spinel Y2CdS4 (Fd-3m), +1.5% biaxial strain in the (001) plane by GLLB-SC => electron effective mass 0.27 m_e
cubic CsO4Cl (F-43m), +2.4% biaxial strain in the (001) plane by DFT (LDA) => volume 18.8 Å³/atom [lab value: unstrained CsO4Cl (F-43m): volume 21.01 Å³/atom (diffraction)]